{"formula": "polar o-HfO2 with 25% of the cations replaced by Ce", "case": "stress-free, Hf24Ce8O64 SQS supercell, one configuration", "xc": "DFT (LDA)", "a-axis lattice constant [angstrom]": 5.243, "b-axis length [angstrom]": 5.097, "unit-cell parameter c [angstrom]": 5.118}
{"formula": "fluorite-type niobium dihydride", "measured": "a = 4.55 Å (CaF2 type)", "xc": "DFT-PBEsol", "cell parameter a [angstrom]": 4.518}
{"formula": "Ge-doped wurtzite AlN with Ge on 18.8% of cation sites and charge-compensating vacancies on 6.25% of cation sites", "case": "stress-free, Al36Ge9N48 SQS supercell, one configuration", "xc": "r2SCAN+rVV10", "remark": "not checked against measurements", "a-axis lattice constant [angstrom]": 3.114, "unit-cell parameter c [angstrom]": 5.002}
{"formula": "(Lu, F) co-doped rutile TiO2 with 1 Lu replacing Ti and 1 F replacing O in 8 formula units", "case": "stress-free orthorhombic cell (Imm2), most stable ordering examined, axes of the rutile prototype with a ≤ b", "xc": "DFT-PBEsol", "remark": "not checked against measurements", "a-axis lattice constant [angstrom]": 4.646, "cell length b [angstrom]": 4.646, "c-axis length [angstrom]": 3.007, "V/f.u. [Å3]": 32.44, "greatest deviation of any interaxial angle from 90° [degrees]": 1.9}
{"formula": "polar Pca2₁ HfO2 containing Nd on 6.25% of cation sites together with compensating O-site vacancies on 1.56% of O sites", "case": "(001) film, +2% biaxial strain, one Hf30Nd2O63 SQS", "xc": "DFT-r2SCAN", "remark": "not checked against measurements", "a-axis lattice constant [angstrom]": 5.380, "b-axis length [angstrom]": 5.155, "unit-cell parameter c [angstrom]": 5.046}
{"formula": "moly disilicide (MoSi2)", "sg": "I4/mmm", "case": "C11b phase", "measured": "a = 3.2, c = 7.861 Å (tetragonal CaC2 type)", "xc": "DFT-PBEsol", "cell parameter a [angstrom]": 3.192, "c-axis length [angstrom]": 7.824}
{"formula": "perovskite-phase SrTiO3 with 1 titanium substituted for strontium and 1 strontium vacancy for every 4 formula units", "case": "most stable configuration found, fully relaxed, P1 symmetry, pseudocubic a ≤ b ≤ c", "xc": "r2SCAN+rVV10", "remark": "not checked against measurements", "a-axis lattice constant [angstrom]": 3.732, "cell length b [angstrom]": 3.960, "c-axis length [angstrom]": 4.047, "V/f.u. [Å3]": 59.57, "average bond angle at anions shared by neighboring octahedra [degrees]": 157.1, "greatest deviation of any interaxial angle from 90° [degrees]": 3.7}
{"formula": "polar orthorhombic (Pca21) ZrO2 with Ge on 12.5% of the cation sites, with the dopants clustered on neighbouring sites", "case": "stress-free, Zr28Ge4O64 cell", "xc": "DFT-PBEsol", "remark": "not checked against measurements", "a-axis lattice constant [angstrom]": 5.296, "b-axis length [angstrom]": 4.999, "unit-cell parameter c [angstrom]": 5.039}
{"formula": "Yb-doped wurtzite GaN with Yb on 16.7% of cation sites", "case": "stress-free, Ga40Yb8N48 SQS supercell, one configuration", "xc": "DFT-r2SCAN", "remark": "not checked against measurements", "a-axis lattice constant [angstrom]": 3.278, "unit-cell parameter c [angstrom]": 5.245}
{"formula": "perovskite SrHfO3 with 2 Ca for Sr in 8 formula units", "case": "one quasi-random cell, stress-free, space group P21/m, pseudocubic axes a ≤ b ≤ c", "xc": "r2SCAN+rVV10", "remark": "not checked against measurements", "a-axis lattice constant [angstrom]": 4.048, "cell length b [angstrom]": 4.048, "c-axis length [angstrom]": 4.061, "V/f.u. [Å3]": 66.55, "average bond angle at anions shared by neighboring octahedra [degrees]": 154.3, "greatest deviation of any interaxial angle from 90° [degrees]": 0.6}
{"formula": "zinc blende GaN co-doped with 16.7% Zn and 16.7% Ti on the cation sites", "case": "stress-free, Ga32Zn8Ti8N48 SQS supercell, one configuration", "xc": "r2SCAN+rVV10", "remark": "not checked against measurements", "a-axis lattice constant [angstrom]": 4.520}
{"formula": "B-doped wurtzite AlN with B on 16.7% of cation sites", "case": "(0001) film, 0% biaxial strain, one Al40B8N48 SQS", "xc": "DFT-PBEsol", "remark": "not checked against measurements", "a-axis lattice constant [angstrom]": 3.025, "unit-cell parameter c [angstrom]": 4.849}
{"formula": "AlB2-type MgB2", "sg": "P6/mmm", "measured": "a = 3.085, c = 3.522 Å (hexagonal AlB2-type, 300 K, single-crystal x-ray diffraction)", "xc": "DFT-PBEsol", "cell parameter a [angstrom]": 3.064, "c-axis length [angstrom]": 3.498}
{"formula": "zinc blende AlN co-doped with 12.5% Mg and 12.5% Sn on the cation sites", "case": "stress-free, Al36Mg6Sn6N48 SQS supercell, one configuration", "xc": "r2SCAN+rVV10", "remark": "not checked against measurements", "a-axis lattice constant [angstrom]": 4.472}
{"formula": "w-Al0.67Sc0.33N with 2.08% P on the anion sublattice", "case": "stress-free, Al32Sc16PN47 SQS supercell, one configuration", "xc": "DFT (LDA)", "remark": "not checked against measurements", "a-axis lattice constant [angstrom]": 3.263, "unit-cell parameter c [angstrom]": 4.930}
{"formula": "Gd-doped wurtzite GaN with Gd on 16.7% of cation sites", "case": "(0001) film, 0% biaxial strain, one Ga40Gd8N48 SQS", "xc": "DFT-PBEsol", "remark": "not checked against measurements", "a-axis lattice constant [angstrom]": 3.293, "unit-cell parameter c [angstrom]": 5.270}
{"formula": "layered hexagonal AlN (layers constrained to be planar) with 33.3% of the cations replaced by Sc atoms that fill adjacent basal planes one after another", "case": "Al32Sc16N48 supercell, zero stress", "xc": "r2SCAN+rVV10", "a-axis lattice constant [angstrom]": 3.465, "unit-cell parameter c [angstrom]": 4.217}
{"formula": "zinc blende AlN with Ga on 33.3% of the cation sites", "case": "stress-free, one quasi-random Al32Ga16N48 cell", "xc": "DFT-r2SCAN", "a-axis lattice constant [angstrom]": 4.413}
{"formula": "rock-salt GaN co-doped with 4.17 at.% Mg and 4.17 at.% Zr (cation basis)", "case": "stress-free, Ga44Mg2Zr2N48 SQS supercell, one configuration", "xc": "DFT-PBEsol", "remark": "not checked against measurements", "a-axis lattice constant [angstrom]": 4.246}
{"formula": "rock-salt phase of GaN containing 4.17 at.% Be (cation basis) and 4.17 at.% O (anion basis)", "case": "stress-free, Ga46Be2N46O2 SQS supercell, one configuration", "xc": "DFT (LDA)", "remark": "not checked against measurements", "a-axis lattice constant [angstrom]": 4.179}
{"formula": "rutile TiO2 with 1 Y for Ti and 1 Sb for Ti in 8 formula units", "case": "lowest arrangement found, stress-free, space group C2, the ideal rutile cell's axes a ≤ b", "xc": "DFT (LDA)", "remark": "not checked against measurements", "a-axis lattice constant [angstrom]": 4.627, "cell length b [angstrom]": 4.627, "c-axis length [angstrom]": 3.031, "V/f.u. [Å3]": 32.44, "greatest deviation of any interaxial angle from 90° [degrees]": 1.1}
{"formula": "layered Ruddlesden-Popper perovskite Ca2TiO4", "case": "stress-free, space group Pbca, the ideal Ruddlesden-Popper cell's axes a ≤ b", "xc": "DFT (LDA)", "remark": "this method missed its lab check", "a-axis lattice constant [angstrom]": 3.773, "cell length b [angstrom]": 3.773, "c-axis length [angstrom]": 11.668, "V/f.u. [Å3]": 83.04}
{"formula": "Ga3Ni5", "sg": "Cmmm", "case": "unit cell chosen so that c < a < b", "measured": "a = 6.72, b = 7.53, c = 3.77 Å (diffraction, on the paper's own axes)", "xc": "DFT-r2SCAN", "cell parameter a [angstrom]": 6.679, "b-axis length [angstrom]": 7.441, "c-axis length [angstrom]": 3.700}
{"formula": "scandium-doped zinc blende AlN, 20.8 at.% on the cation sublattice", "case": "stress-free, Al38Sc10N48 SQS supercell, one configuration", "xc": "DFT-r2SCAN", "a-axis lattice constant [angstrom]": 4.475}
{"formula": "wurtzite AlN alloyed with Mg and Ti at 16.7% and 16.7% of the cation sites, respectively", "case": "(0001) film, -2% biaxial strain, one Al32Mg8Ti8N48 SQS", "xc": "DFT-r2SCAN", "remark": "not checked against measurements", "a-axis lattice constant [angstrom]": 3.126, "unit-cell parameter c [angstrom]": 5.100}
{"formula": "B-doped wurtzite GaN with B on 2.08% of cation sites", "case": "stress-free, Ga47BN48 SQS supercell, one configuration", "xc": "r2SCAN+rVV10", "remark": "not checked against measurements", "a-axis lattice constant [angstrom]": 3.164, "unit-cell parameter c [angstrom]": 5.154}
{"formula": "polar orthorhombic (Pca21) HfO2 with Zr on 75% of the cation sites, with the dopants filling adjacent cation planes in turn, normal to the polar phase's a axis", "case": "stress-free, Zr24Hf8O64 cell", "xc": "DFT-PBEsol", "a-axis lattice constant [angstrom]": 5.250, "b-axis length [angstrom]": 5.042, "unit-cell parameter c [angstrom]": 5.063}
{"formula": "layered hexagonal GaN (layers constrained to be planar) co-doped with 8.33% Zn on the cation sublattice and 8.33% O on the anion sublattice", "case": "stress-free, Ga44Zn4N44O4 SQS supercell, one configuration", "xc": "DFT (LDA)", "remark": "not checked against measurements", "a-axis lattice constant [angstrom]": 3.284, "unit-cell parameter c [angstrom]": 4.669}
{"formula": "Al0.75Sc0.25N in the NaCl (B1) structure containing 4.17% indium on the metal sites", "case": "stress-free, Al34Sc12In2N48 SQS supercell, one configuration", "xc": "DFT-r2SCAN", "remark": "not checked against measurements", "a-axis lattice constant [angstrom]": 4.206}
{"formula": "rock-salt NbC", "sg": "Fm-3m", "measured": "a = 4.469 Å (NaCl type, 293 K)", "xc": "RPBE", "cell parameter a [angstrom]": 4.504}
{"formula": "zinc-blende-type Zn0.67Mg0.33O alloyed with Sn, with cation-site fractions of 2.08% Sn and 2.08% compensating vacancies", "case": "stress-free, Zn30Mg16SnO48 SQS supercell, one configuration", "xc": "DFT-r2SCAN", "remark": "not checked against measurements", "a-axis lattice constant [angstrom]": 4.566}
{"formula": "polar orthorhombic (Pca21) HfO2 with Al on 12.5% of the cation sites and Nb on 12.5% of the cation sites", "case": "stress-free, one quasi-random Hf24Al4Nb4O64 cell", "xc": "DFT (LDA)", "remark": "not checked against measurements", "a-axis lattice constant [angstrom]": 5.184, "b-axis length [angstrom]": 4.903, "unit-cell parameter c [angstrom]": 4.953}